How well do first-principles methods describe Ce2Co5B2 (P63/mmc)?

Volume
- calculated, DFT (r2SCAN): 12.15 Å³/atom
- expt.: 12.58 Å³/atom (diffraction)